DFT results

Within the RPA on the bulk modulus (on r2SCAN's orbitals), hexagonal Os1 Ru1 (space group P-6m2, hexagonal) is found to have a B_0 (RPA) of 376 GPa.

monoclinic Ba2 O5 S1 (space group C2/m, monoclinic) was studied in the RPA on the bulk modulus (on r2SCAN's orbitals), where its B_0 (RPA) equals 38.6 GPa.

Within the RPA on the bulk modulus (on r2SCAN's orbitals), LaOsSi2 (space group P21/m) is found to have a B_0 (RPA) of 136 GPa.

cadmium silicon diphosphide chalcopyrite was studied in the RPA on the bulk modulus (on r2SCAN's orbitals), where its B_0 (RPA) equals 86.7 GPa. In the lab, it shows a bulk modulus of 97 GPa (chalcopyrite).

orthorhombic Ni1 Sc2 Si1 (space group Amm2, orthorhombic) was studied in the RPA on the bulk modulus (on r2SCAN's orbitals), where its B_0 (RPA) equals 101.3 GPa.

delafossite silver aluminium oxide (space group R-3m, rhombohedral) was studied in the RPA on the bulk modulus (on r2SCAN's orbitals), where its B_0 (RPA) equals 171 GPa.

Within the RPA on the bulk modulus (on r2SCAN's orbitals), cubic Hf1 Mo1 Nb2 (space group F-43m, cubic) is found to have a B_0 (RPA) of 170 GPa.

Within the RPA on the bulk modulus (on r2SCAN's orbitals), orthorhombic Ga1 Ge2 Y2 (space group Immm, orthorhombic) is found to have a B_0 (RPA) of 92.6 GPa.

tetragonal Bi4 Pd4 Zr3 (space group I-42m, tetragonal) was studied in the RPA on the bulk modulus (on r2SCAN's orbitals), where its B_0 (RPA) equals 111.2 GPa.

Within the RPA on the bulk modulus (on r2SCAN's orbitals), L10 CuAu (space group P4/mmm, tetragonal) is found to have a B_0 (RPA) of 158.2 GPa. Experiment gives CuAu (alloy, Fm-3m) a bulk modulus of 163 GPa ((C11+2C12)/3 from measured elastic constants).

chalcopyrite copper aluminium ditelluride was studied in the RPA on the bulk modulus (on r2SCAN's orbitals), where its B_0 (RPA) equals 57 GPa.

Within the RPA on the bulk modulus (on r2SCAN's orbitals), tetragonal Ba4 Hf3 O10 (space group I4/mmm, tetragonal) is found to have a B_0 (RPA) of 147.6 GPa.